Calculated properties

Sc<sub>6</sub>Si<sub>2</sub>SnTe<sub>3</sub> (#12) | PET-OMAD-S (machine-learned potential) | Hill shear modulus: 40.98 GPa | aggregate Young's modulus Y (VRH): 102.2 GPa | highest Γ-point phonon frequency of the simulation cell: 321.8 cm-1 | ΔE<sub>mix</sub> vs. R-3m Sc<sub>2</sub>SiTe and R-3m Sc<sub>2</sub>SnTe: 7.019 meV atom⁻¹ | ν<sub>H</sub>: 0.247 | longitudinal sound speed in the polycrystalline material: 4.953 km/s
AlMnSi (#131) | PBEsol | elastic tensor component C<sub>13</sub>: 79.88 GPa | elastic tensor component C<sub>33</sub>: 390.9 GPa | elastic tensor component C<sub>44</sub>: 76.35 GPa | largest local magnetic moment (spin contribution): 1.016 μB | ν<sub>H</sub>: 0.256 | longitudinal sound speed in the polycrystalline material: 7.774 km/s
Ti3NbC3N (Amm2) | SevenNet-l3i5 (machine-learned potential) | Hill shear modulus: 167.0 GPa | aggregate Young's modulus Y (VRH): 413.4 GPa | ν<sub>H</sub>: 0.238 | longitudinal sound speed in the polycrystalline material: 9.222 km/s | polycrystalline transverse sound velocity: 5.407 km/s | Debye temperature from elastic constants: 817.2 K
BaLa<sub>2</sub>Pt (#160) | MACE-MPA-0 (machine-learned potential) | Hill shear modulus: 8.89 GPa | aggregate Young's modulus Y (VRH): 23.19 GPa | elastic tensor component C<sub>11</sub>: 36.15 GPa | elastic tensor component C<sub>12</sub>: 14.95 GPa | elastic tensor component C<sub>13</sub>: 12.88 GPa | elastic tensor component C<sub>33</sub>: 26.59 GPa
GdOH (P4/nmm) | PBEsol | heat of formation: -2.30 eV atom⁻¹
Fe<sub>7</sub>Ga (#139), biaxially strained by -1.5% in the (110) plane | MACE-MPA-0 (machine-learned potential) | average volume per atom: 12.0 Å^3/atom
Al<sub>4</sub>N<sub>2</sub>PSb (#6), ε_[001] = +1%, uniaxial | SevenNet-0 (machine-learned potential) | average volume per atom: 16.5 Å^3/atom
Ca2Zn2SiGe (C2/m) | PBEsol | average volume per atom: 20.7 Å^3/atom
CaGeAs2O8 (C2/m) | HSE06 | theoretical bandgap: 4.74 eV
AgAl<sub>2</sub>LiTe<sub>4</sub> (#82) | PET-OMAD-S (machine-learned potential) | heat of formation: -0.47 eV atom⁻¹
Pb<sub>2</sub>ZnZr (#123), at 1.5 GPa | LDA (VWN) | DOS within ~0.2 eV of E<sub>F</sub>: 0.661 states/eV per atom
rock-salt ZnO (Fm-3m) | PBEsol+U | average volume per atom: 9.7 Å^3/atom; vs measured: ZnO (P63mc): volume 11.90 Å³/atom (293 K, diffraction)